When Si (Fd-3m) is measured, the highest zone-centre phonon is 520 cm⁻¹ (Raman scattering). When diamond cubic silicon in Fd-3m, No. 227 is calculated with optB88-vdW (remark: without LO-TO splitting), the highest phonon wavenumber at q = 0 (without LO–TO splitting) is 503 cm-1.
When Ruddlesden-Popper strontium orthotitanate is calculated with DFT (PBEsol), the maximum Gamma-point phonon wavenumber with the LO-TO correction is 724 cm-1.
In experiments on CuRb2S4V (Fddd), a = 5.448, b = 13.31, c = 23.431 Å (X-ray diffraction, on the paper's own axes). We ran HSE06+D3 on CuRb2S4V in Fddd, No. 70 and found that its lattice constant a is 5.387 Å, its b-axis length is 12.989 Å and its unit-cell edge length c is 22.657 Å.
In experiments on AlSb (F-43m), the C44 is 41.55 GPa (sphalerite, 300 K, ultrasonic wave propagation). We ran vdW-DF2 on zincblende aluminum antimonide and found that its elastic constant C33 is 67.1 GPa, its elastic constant C44 is 34.5 GPa and its elastic constant C66 is 34.5 GPa.
When D022 Ni3V is calculated with DFT (PBE), the spin moment per V atom is 0.00 μ_B and the spin moment per Ni atom is 0.00 μ_B.
We ran optB88-vdW on Ca4GdO(BO3)3 (gadolinium calcium oxoborate) in Cm, No. 8 and found that its modulus of elasticity in shear (isotropic) is 42.1 GPa, its orientation-averaged Young's modulus is 111 GPa, its ν_iso is 0.322, its elastic constant C11 is 169 GPa, its elastic constant C12 is 67.5 GPa and its elastic constant C13 is 83.1 GPa.
We ran diffusion Monte Carlo on tetragonal SrC2 in I4/mmm (on the r2SCAN structure) and found that its energy required to separate the solid into free neutral atoms is 5.80 eV atom⁻¹.
When Y2Ti2O7 (Fd-3m) is measured, the C11 is 329.5 GPa (single crystal, resonant ultrasound spectroscopy). When pyrochlore yttrium dititanate is calculated with r²SCANh, the modulus of elasticity in shear (isotropic) is 115 GPa, the orientation-averaged Young's modulus is 291 GPa, the ν_iso is 0.269, the elastic constant C11 is 374 GPa, the elastic constant C12 is 128 GPa and the elastic constant C13 is 128 GPa.
When Mg2Si (Fm-3m) is measured, the formation enthalpy is -63.59 kJ/mol (cubic). We ran revTPSS on antifluorite magnesium silicide and found that its formation enthalpy is -0.17 eV atom⁻¹.
When FeSb2O4 in P42/mbc is calculated with LAK (remark: in its own antiferromagnetic order), the total magnetic moment per atom is 0.00 Bohr magnetons per atom.
Experiment gives MnAs (P63/mmc) an ordered moment of 3.4 μB (NiAs type, for Mn) and an ordered moment of 0.23 μB (NiAs type, for As, magnitude only, polarized neutron diffraction). We ran r²SCAN+rVV10 on alpha-manganese arsenide in P6_3/mmc, No. 194 and found that its spin moment per Mn atom is 3.68 μ_B and its spin moment per As atom is 0.17 μ_B.
We ran BLYP on V6O13 (hexavanadium tridecaoxide) in C2/m, No. 12 and found that its total magnetic moment per atom is 0.21 Bohr magnetons per atom.
In experiments on K2S (Fm-3m), the volume is 33.65 Å³/atom (diffraction). When K2S in Fm-3m is calculated with PBE+D3, the mean atomic volume is 32.9 Å³/atom.
Experimentally, ZrSe2 (P-3m1) has a smallest direct gap of 1.61 eV. When 1T-ZrSe2 in P-3m1 is calculated with HSEsol, the calculated smallest direct gap is 1.78 eV.
Experiment gives CaWO4 (I41/a) a static permittivity of 10 (ceramic, microwave frequency). When CaWO4 in I41/a is calculated with DFT (PBEsol), the static dielectric constant κ is 11.5.
In the lab, TlInTe2 (I4/mcm) shows a band gap of 0.86 eV (indirect). We ran G0W0@r²SCAN, plus r²SCAN's shift by spin-orbit coupling on TlSe-type thallium indium ditelluride (on the r2SCAN+rVV10 structure) and found that its calculated band gap Eg is 1.10 eV.